Cu₃Mn₃O₈ (R3̄m, No. 166) / r2SCAN meta-GGA / highest spin magnetic moment among all atomic sites: 3.310 μB
NbTiGeSi₃ (C222, No. 21) / PET-OMat-S (machine-learned potential) / mean atomic volume: 15 Å^3/atom
HfSi₅N₈ (F4̄3m, No. 216) / GFN1-xTB (tight binding) / mean atomic volume: 10 Å^3/atom
TlO₄Cl (F4̄3m, No. 216) / DFT-LDA / mean atomic volume: 17 Å^3/atom [expt.: volume 18.36 Å³/atom (diffraction)]
CeLaH₆ (R3̄m, No. 166) / DFT-LDA / average DOS within approximately ±0.2 eV of the Fermi level: 0.944 states/eV per atom / spin polarization around the Fermi energy: 98.54 % / highest spin magnetic moment among all atomic sites: 0.932 μB
Zr₂SrBaO₆ (Amm2, No. 38) / rigid-ion Morse (force field) (remark: doubtful) / lowest zone-centre optic mode frequency (negative when imaginary): 75.81 1/cm
MoN (P6₃/mmc, No. 194), (0001) in-plane biaxial strain of +0.8% / DFT (PBEsol) / lattice parameter along the a axis: 2.855 Å / lattice constant c: 11.25 Å / density: 9.201 g/cm³ / mean distance to the closest neighbouring atom: 2.152 Å / shortest bond length from N to its first coordination sphere: 2.138 Å / longest center-to-vertex distance in the N coordination polyhedron: 2.195 Å [expt.: unstrained MoN (phase not stated): density 9180 kg/m³]
ZnSbBiS (P4/nmm), at 3 GPa / r2SCAN meta-GGA / lattice parameter along the a axis: 4.509 Å / lattice constant c: 9.142 Å / density: 7.651 g/cm³ / mean distance to the closest neighbouring atom: 2.734 Å
AsZrN₂Cl (I4̄m2, No. 119) / SevenNet-l3i5 (machine-learned potential) / max. Γ phonon freq. (computed cell): 730.5 1/cm
FeBiO₃ (R3c, No. 161), (0001) in-plane biaxial strain of +1% / WC (remark: not the ground state) / calculated band gap E_g: 0.0 eV
ZrSiC2 (P63mc) / MACE-MPA-0 (machine-learned potential) (remark: without LO-TO splitting) / highest-frequency Γ mode without LO–TO splitting: 659 1/cm
Ti₂CaBaO₆ (Pmm2, No. 25) / DFT (PBEsol) / mean atomic volume: 12 Å^3/atom
NiPd₄Ti₃Si₈ (Pm, No. 6) / DFT (PBE) / average DOS within approximately ±0.4 eV of the Fermi level: 0.434 states/eV per atom
YGaP2 (P-4m2) / PET-OMAD-S+D3(BJ) (machine-learned potential) / lowest zone-centre optic mode frequency (negative when imaginary): 50.07 1/cm
ZrLaBr₂ (R3m, No. 160), (0001) in-plane biaxial strain of +1% / PBE+D3(BJ) / average Fermi velocity: 0.980 10⁵ m/s / energy relative to the unstrained structure: 1.357 meV per atom / half-trace of the in-plane stress tensor (compression negative): 0.716 GPa
ordered Sn₀.₂₅Ge₀.₇₅S (Pm, No. 6) / DFT-LDA / harmonic average of the effective mass of holes over crystal directions: 0.422 mₑ
ordered AlP₀.₆As₀.₄ (Cm, No. 8) / PET-OMat-S (machine-learned potential) / mean atomic volume: 22 Å^3/atom
CrPSe₄, isolated sheet / DFT (PBEsol) / lattice parameter along the a axis: 7.469 Å / lattice parameter b: 11.47 Å / mean distance to the closest neighbouring atom: 2.268 Å / thickness d from the bottommost to the topmost atom: 3.810 Å / shortest bond length from P to its first coordination sphere: 2.197 Å / longest center-to-vertex distance in the P coordination polyhedron: 2.277 Å
Sc₂YLaO₆ (Cm, No. 8) / DFT-LDA / calculated band gap E_g: 3.2 eV
HfZr₂SiO₈ (Cmmm, No. 65) / SevenNet-l3i5 (machine-learned potential) / arithmetic mean of the Voigt and Reuss shear moduli: 101.6 GPa / Young's modulus (Voigt–Reuss–Hill average): 263.0 GPa / Poisson's ratio ν_H in the Hill approximation: 0.295 / polycrystalline longitudinal sound velocity: 7.565 km/s / transverse elastic wave velocity in the polycrystal: 4.082 km/s / Debye temperature from elastic constants: 597.0 K
WTaS₂Se₂, isolated sheet, in-plane ε_xx = ε_yy = +1.5% / PW91 / calculated band gap E_g: 0.0 eV
GeBi₂In₂Te₇ (P3̄m1, No. 164) / DFT-LDA / mean atomic volume: 30 Å^3/atom
GeTiO3 (Amm2) / DFT (PBE) (remark: doubtful) / effective mass of electrons: 1.58 mₑ
VTiHfN₃ (P3m1, No. 156) / WC (remark: doubtful) / mean atomic volume: 10 Å^3/atom
Ni6GaAl (P4/mmm), at 3 GPa / r2SCAN meta-GGA / calculated band gap E_g: 0.0 eV
Ge₂Si₃C₃Sn₂ (P3m1, No. 156), (0001) in-plane biaxial strain of +0.5% / rev-vdW-DF2 / average DOS within approximately ±0.2 eV of the Fermi level: 0.166 states/eV per atom / energy relative to the unstrained structure: 0.511 meV per atom / half-trace of the in-plane stress tensor (compression negative): 1.128 GPa
InAgKCsCl₆ (P4/nmm, No. 129) / PET-MAD-S 1.6 (machine-learned potential) / formation enthalpy: -1.6 eV/atom
HfSiO₄ (P4̄m2, No. 115) / DFT (PBEsol) / density: 7.599 g/cm³ / lattice parameter along the a axis: 3.305 Å / lattice constant c: 5.413 Å [expt.: HfSiO4 (hafnon, zircon type, I41/amd): density 7 g/cm³]
SnPbSTe (R3m, No. 160), (0001) in-plane biaxial strain of -1% / DFT (PBEsol) / energy relative to the unstrained structure: 1.291 meV per atom / half-trace of the in-plane stress tensor (compression negative): -0.749 GPa
SnMgAs₂ (R3m, No. 160) / PET-MAD-S 1.6 (machine-learned potential) / mean atomic volume: 28 Å^3/atom
SnGeSi₂O₈ (Pm, No. 6) / rigid-ion Morse (force field) / mean atomic volume: 9 Å^3/atom
D022 Pd₃Ta (I4/mmm, No. 139) / DFT (PBE) / calculated band gap E_g: 0.0 eV